With DFT-PBEsol, we obtain for PdPtMn<sub>2</sub> (F-43m) (remark: not the ground state) a density of states within about 0.2 eV of the Fermi level of 1.171 states/eV per atom, a mean Fermi velocity of 2.912 10⁵ m/s, a spin polarisation near the Fermi level of -11.77 % and a largest spin moment on one atom of 3.480 μB. Experiment gives PdPtMn2 (alloy, P4/mmm) an ordered moment of 4.09 μB (for Mn, 296 K, neutron powder diffraction). With DFT (LDA), we obtain for InGaP<sub>2</sub> (P3m1) (+0.8% uniaxial strain along [0001]) a calculated smallest direct gap of 0.688 eV. Experiment gives unstrained Ga0.5In0.5P (alloy, F-43m) a band gap of 1.9 eV (298 K, direct, random alloy (disordered Ga/In)). With DFT-r2SCAN, we obtain for AsTaCl<sub>8</sub> (P2) a mean electron mass of 2.02 m_e. Calculations on NaBiSSe (R3m) with DFT-PBE yield a volume of 26 Å³/atom. Calculations on B2 YZn (Pm-3m) with DFT-PBE yield a density of 5.604 g/cm³, a mean distance to the nearest neighbour of 3.097 Å, a lattice constant a of 3.576 Å and a mean distance from the Y site to its 8 nearest neighbours of 3.097 Å. As measured, it has a = 3.578 Å (diffraction). With DFT-PBEsol, we obtain for KCdI<sub>3</sub> (Pm-3m) (at 6 GPa) a calculated band gap of 0.0 eV. Calculations on 1T-titanium(IV) selenide (+1.6% biaxial strain in the (0001) plane) with DFT (LDA) yield a density of states within about 0.2 eV of the Fermi level of 0.316 states/eV per atom, a mean Fermi velocity of 3.619 10⁵ m/s, an energy relative to the unstrained cell of 4.639 meV/atom and a mean in-plane stress, positive in tension of 2.278 GPa. Calculations on D022 tantalum trialuminide (I4/mmm) (at 16 GPa) with DFT-PBE yield a calculated band gap of 0.0 eV. Experimentally, TaAl3 (I4/mmm) at ambient pressure has a band gap of 0 eV (metallic, no gap). With DFT-PBEsol, we obtain for In2PAs (P-4m2) a volume of 27 Å³/atom. Calculations on Ba2TiSnO6 (Fm-3m) (at 8 GPa) with PET-OMat-S (machine-learned potential) yield a volume of 13 Å³/atom. Calculations on WMoN<sub>2</sub> (Imm2) with DFT-r2SCAN yield a density of states within about 0.2 eV of the Fermi level of 0.415 states/eV per atom. With HSE06@PBE, we obtain for hafnium zirconate (HfZrO<sub>4</sub>) (Pc) (+0.5% biaxial strain in the (010) plane) a calculated band gap of 5.7 eV. With rev-vdW-DF2, we obtain for VSnS<sub>4</sub> (P-3m1) a largest spin moment on one atom of 1.084 μB. With PET-MAD-S 1.6 (machine-learned potential), we obtain for silicon(IV) oxide (SiO<sub>2</sub>) (Pna2<sub>1</sub>) (+3% biaxial strain in the (001) plane) a volume of 16 Å³/atom. As measured, unstrained SiO2 (P3121) has a volume of 12.58 Å³/atom (diffraction). With PBE+D3(BJ), we obtain for Sn3ReS4Se4 (P3m1) (pressurized to 4 GPa) a lattice constant a of 3.518 Å, a lattice constant c of 22.80 Å, a density of 6.704 g/cm³, a mean distance to the nearest neighbour of 2.597 Å and a mean distance from the Sn site to its 6 nearest neighbours of 2.646 Å. With GW (G0W0@LDA), we obtain for CsSnBrCl<sub>2</sub> perovskite (P4/mmm) a calculated band gap of 1.2 eV. Measurements on CsSnBrCl2 (alloy, Pm-3m) find a band gap of 2.42 eV (diffuse reflectance). Calculations on ZnCd2WN4 (Pc) (-0.75% biaxial strain in the (001) plane) with DFT-PBE yield a hole mass (harmonic mean over directions) of 1.334 m_e. With DFT-PBEsol, we obtain for W4Mo (R-3m) (+2% biaxial strain in the (0001) plane) (remark: without LO-TO splitting) a top optical phonon of 240 cm-1. With revPBE, we obtain for Pb<sub>6</sub>SSe<sub>5</sub> (C2/m) (remark: doubtful: it includes the strain energy of another functional's geometry) an energy of formation of -0.5 eV/atom. Calculations on W<sub>2</sub>MoO<sub>9</sub> (P-3m1) (+2.4% biaxial strain in the (0001) plane) with MACE-MPA-0 (machine-learned potential) yield an energy relative to the unstrained cell of 13.26 meV/atom and a mean in-plane stress, positive in tension of 6.081 GPa. With rSCAN, we obtain for a sheet of ZrS2 a calculated band gap of 1.4 eV. Calculations on cubic HfO2 (Fm-3m) with DFT-HSE06 yield a calculated band gap of 5.4 eV. As measured, HfO2 (monoclinic, P21/c) has a band gap of 6.0 eV (approximate). Calculations on Sm<sub>2</sub>FeAl<sub>6</sub>P<sub>4</sub> (R-3m) with DFT-PBE yield a volume of 19 Å³/atom. With PBE+SOC, we obtain for mercury(II) sulfate (HgSO<sub>4</sub>) (F-43m) (at 8 GPa) a mean electron mass of 0.51 m_e. Calculations on V2Te3 (R-3) with DFT-HSE06 yield a net moment of 0.8 μB/atom. Calculations on Zn<sub>2</sub>Cd<sub>2</sub>SeTe<sub>3</sub> (R3m) (-3.6% biaxial strain in the (0001) plane, other dimensions held) with Stillinger-Weber (force field) yield an energy relative to the unstrained cell of 28.77 meV/atom and a mean in-plane stress, positive in tension of -4.713 GPa. Calculations on MgGaB<sub>2</sub>C<sub>2</sub> (Pmm2) with DFT-PBEsol yield a density of states within about 0.2 eV of the Fermi level of 0.175 states/eV per atom. With DFT-PBE, we obtain for MgCd<sub>2</sub>ZnTe<sub>4</sub> (Cm) (+1% uniaxial strain along [001]) a lattice constant a of 15.15 Å, a lattice constant b of 4.564 Å, a lattice constant c of 8.030 Å, a density of 5.008 g/cm³, a mean distance to the nearest neighbour of 2.765 Å and a shortest distance from Zn to its first shell of neighbours of 2.682 Å. Calculations on Cs<sub>3</sub>LuBr<sub>6</sub> (Fm-3m) with DFT-PBEsol yield a calculated band gap of 4.1 eV. With DFT (LDA), we obtain for monoclinic GaAlO3 (C2/m) (+2.25% shear strain between [001] and [010]) a mean distance to the nearest neighbour of 1.832 Å, a shortest distance from Al to its first shell of neighbours of 1.841 Å and a longest distance from Al to its first shell of neighbours of 2.006 Å. With DFT-r2SCAN, we obtain for AgCu<sub>2</sub> (P-3m1) a density of states within about 0.2 eV of the Fermi level of 0.275 states/eV per atom and a mean Fermi velocity of 11.88 10⁵ m/s. With DFT-HSE06, we obtain for MgCuP (Pnma) (+4.5% shear strain between [100] and [001]) a calculated band gap of 0.5 eV.